Task: estimate the HSE06 result for a Sr dopant on a Ca site in monoclinic CaO2 [C2/c] (sublattice concentration 1/18).
Answer: computed largest gap near EF 5.276 eV and computed energy separation between the highest filled and lowest empty states 5.276 eV

Task: estimate the HSE06 result for a Pb dopant on a Ga site in rhombohedral Al2As5B2Ga [R3m] (sublattice concentration 1/4).
Answer: computed largest gap near EF 0.457 eV and computed energy separation between the highest filled and lowest empty states 0.000 eV

Q: What does HSE06 give for a neutral Ga interstitial in In2GaAl4As7 [R3m] (42-atom cell)?
A: The computed largest gap near EF is 1.154 eV and the computed energy separation between the highest filled and lowest empty states is 0.000 eV.

Q: What does HSE06 give for BaAg2F8 [I422]?
A: The computed largest gap near EF is 3.996 eV and the computed energy separation between the highest filled and lowest empty states is 3.996 eV.

Task: estimate the r2SCAN result for neutral antisite Te on the Se sublattice in monoclinic BaSe2Te [C2/c] (32 atoms/cell).
Answer: computed largest gap near EF 0.617 eV and computed energy separation between the highest filled and lowest empty states 0.617 eV

Task: estimate the rVV10 result for an Ir dopant on an As site (3-fold site) in monoclinic As2Se3 [C2/m] (sublattice concentration 1/12).
Answer: computed largest gap near EF 0.291 eV and computed energy separation between the highest filled and lowest empty states 0.291 eV
Experiment gives undoped As2Se3 (P21/c) a band gap of 1.99 eV (single crystal, 10 K, electroabsorption).

Task: estimate the HSE06+D3(BJ) result for a Re dopant on a Hf site in monoclinic HfS3 [P21/m] (sublattice concentration 1/8).
Answer: computed largest gap near EF 0.634 eV and computed energy separation between the highest filled and lowest empty states 0.000 eV
In experiments on undoped HfS3 (monoclinic P2_1/m, P21/m), the band gap is 2.45 eV (single crystal, UV-VIS absorption).

Task: estimate the HSE06 result for a Ti dopant on a Bi site (site 2 of 2) in orthorhombic Bi2O5Sr2 [Pnma] (sublattice concentration 1/8) (remark: doubtful).
Answer: computed largest gap near EF 1.651 eV

Task: estimate the r2SCAN result for triclinic As4Ga6InP3 [P1].
Answer: computed largest gap near EF 1.166 eV and computed energy separation between the highest filled and lowest empty states 1.166 eV

Q: What does HSE06 give for a Te dopant on a vanadium site in tetragonal scheelite BiO4V (sublattice concentration 1/4)?
A: The computed largest gap near EF is 0.961 eV, the computed energy separation between the highest filled and lowest empty states is 0.926 eV, the total magnetic moment per cell is 1 μ_B and the maximum atom-resolved spin moment is 0.221 μ_B.

Q: What does HISS give for a Cl dopant on an O site in tetragonal IrO4Rb3 [I4/mmm] (25% Cl-doped) (remark: doubtful)?
A: The computed largest gap near EF is 3.290 eV.

Q: What does HSE06 give for a K dopant on a Rb site in monoclinic As2Cs3Cu2Rb [Pm] (sublattice concentration 1/4)?
A: The computed largest gap near EF is 1.582 eV and the computed energy separation between the highest filled and lowest empty states is 1.582 eV.